DFT results

Fe6GePt in #123 by r2SCAN → net magnetization 2.06 μB/atom
C14 SrMg2 in P63/mmc, (10-10) surface, 16.8 Å film by PBE → mean nearest-neighbour (NN) spacing 3.331 Å, distance between the top and bottom atomic planes of the slab 15.05 Å, minimum nearest-neighbour distance 3.135 Å
ordered In0.6Ga0.4 in #139 by PBE → cell length a 3.392 Å, length of lattice vector c 20.96 Å, theoretical density 6.661 g/cm³, mean nearest-neighbour (NN) spacing 3.086 Å, minimum nearest-neighbour distance 2.868 Å
BiLi2NbO6 in #148, (11-20) surface plane, 7.8-Å-thick slab by HSE06@PBE → valence band maximum below the vacuum level 8.35 eV
InSe in R3m, sheet, 3 layers by LDA → CBM depth below vacuum 5.03 eV; vs experiment: InSe (layered, R3m): electron affinity = 4.45 eV (few layers)
calcium pernitride in #139, (1 0 0) surface plane, 7.2-Å-thick slab by PBEsol → E_vac − EF 2.52 eV
CoMn in #221, (1 1 0) surface plane, 6.0-Å-thick slab by optB86b-vdW → calculated Eg 0.00 eV
boron nitride in #187, neutral H interstitial defect, 36-atom host supercell by rev-vdW-DF2 (remark: doubtful: the moment doesn't fit the electron count, so bands are partly filled on this k-mesh) → total spin magnetic moment of the cell 0.875 μ_B, maximum local spin moment 0.068 μ_B
MoTi in #65, (0 1 0) surface plane, 18.4-Å-thick slab by r2SCAN → calculated Eg 0.00 eV
Cu3Zn2 in #71, (0 0 1) surface plane, 13.3-Å-thick slab by PBEsol → electronic DOS in a window of about ±0.2 eV centered on the Fermi energy 0.280 states/eV per atom
SnGe9 in Cm, P substituting for Ge (site 8 of 9), 1 in 27 by PBEsol → electronic DOS in a window of about ±0.4 eV centered on the Fermi energy 0.152 states/eV per atom
ruthenium oxide in #136, (0 0 1) surface plane, 6.2-Å-thick slab by PBEsol → E_vac − EF 4.47 eV; vs experiment: RuO2 (P42/mnm): work function = 4.9 eV